First-principles data

Crystal, Space group, System, Theory, Remark, Result, observed
Cd2SSe, R-3m, "(11-20) surface, 7.8 Å film", DFT-PBEsol, -, IP 5.11 eV, -
Ni₃Sn₂Bi₂(110) slab, #12, film 7.7 angstroms in thickness, DFT-PBEsol, -, workfunction 4.38 eV, -
Ta₄Co₂N, #227, -, DFT-r2SCAN, -, electronic density of states near the Fermi level (within about 0.4 eV) 0.612 states/eV per atom; spin polarization around the Fermi energy -28.77 %; largest on-site spin moment 1.336 μB, -
In₂Ga₃As₃Sb₂, #8, "neutral As vacancy (site 3 of 3), 30 atoms per supercell", DFT-PBEsol, "doubtful: the moment doesn't fit the electron count, so bands are partly filled on this k-mesh", net magnetic moment of the simulation cell (spin only) 0.562 μB; largest on-site spin moment 0.045 μB, -
InGaS₂, #164, "two-dimensional structure, number of layers: 2", PBE+D3, -, electron band mass 0.21 m_0, -
CaF2-type NiSi₂, -, "Cu-for-Ni substitution, 1-in-8 replacement", DFT-PBE, -, lattice parameter a 5.476 Å; mean distance between the dopant and its 8 nearest neighbours 2.413 Å; relative change in volume per atom 1.700 %, -
W4S5Se3, P3m1, "neutral W interstitial, 36-atom cell", DFT-PBE, -, theoretical occupied-unoccupied gap 0.000 eV, -
AlGaO₃, #6, -, DFT-PBEsol, -, ρ_calc 4.963 g cm⁻³; average nearest-neighbour interatomic distance 1.895 Å; lattice parameter a 5.352 Å; lattice constant b 3.081 Å; unit-cell edge length c 6.137 Å; conventional-cell β 106.9 deg, -
ZnSb₂(001) slab, #205, film 16.4 angstroms in thickness, DFT (LDA), -, electronic density of states near the Fermi level (within about 0.2 eV) 0.417 states/eV per atom, -
IrCuAl4, I422, "(100) surface, 9.0 Å film", DFT-PBEsol, -, electronic density of states near the Fermi level (within about 0.2 eV) 0.409 states/eV per atom, -
Fe3Ni5, Amm2, -, LAK, -, electronic density of states near the Fermi level (within about 0.4 eV) 0.710 states/eV per atom; spin polarization around the Fermi energy -67.41 %; largest on-site spin moment 2.965 μB, -
Ga2AsSb, P3m1, "S substituting for As (site 3 of 3), 1 in 9", DFT-PBEsol, doubtful, ΔE_sub 0.11 eV, -
hcp Cu, -, "substitutional Zn atom, 2.78% Zn doping, -1.2% biaxial strain in the (0001) plane", DFT-PBEsol, "doubtful: differences from other cells or methods may come from unequal k-meshes, smearings or other settings", unit-cell edge length c 4.196 Å; mean distance between the dopant and its 12 nearest neighbours 2.533 Å; relative change in volume per atom 0.638 %, -
InAs, -, "(110) thin film, approximately 9 Å thick, with N on the outermost As sites", HSE06@PBE, -, IP 5.23 eV, -
beta-MnO2, P42/mnm, "neutral O vacancy, 24-atom cell", DFT-PBEsol, -, average outward displacement of the defect's nearest neighbors 0.089 Å; largest host-atom relaxation distance 0.146 Å, -
W2Te3S, Cm, "sheet, 2 layers", DFT (LDA), doubtful, IP 5.07 eV, -
Ba2NbTiO6, P4/mmm, -, DFT-PBEsol, -, lattice parameter a 4.028 Å; unit-cell edge length c 8.038 Å, -
TaSnSe₄, #10, "Bi-for-Sn substitution, 1-in-4 replacement", rev-vdW-DF2, -, electronic density of states near the Fermi level (within about 0.4 eV) 0.344 states/eV per atom, -
GeSe, -, "Sb-for-Se substitution in a sheet, at an equibiaxial in-plane strain of -1%, 1 of every 16 replaced", HSE03, doubtful, electron affinity (EA) 4.50 eV, -
BN, P-6m2, "sheet, 2 layers", revTPSS, -, theoretical VBM–CBM gap 4.62 eV, "BN (P-6m2): optical gap = 6.15 eV (nanostructure, 1 layer, 4 K, deep-UV reflectance contrast)"
PbCdSSe(112̄0) slab, #160, film 4.2 angstroms in thickness, DFT-PBEsol, -, IP 5.19 eV, -
MgCdSSe(112̄0) slab, #156, film 6.3 angstroms in thickness, DFT-PBE, -, electron affinity (EA) 3.70 eV, -
InGaAl2O6, P-3m1, "(10-10) surface, 8.2 Å film", DFT-PBEsol, -, γ_surf 1.12 J/m^2, -
NiSb2, Pnnm, "(001) surface, 9.7 Å film", r2SCAN+rVV10, -, electronic density of states near the Fermi level (within about 0.2 eV) 0.490 states/eV per atom, -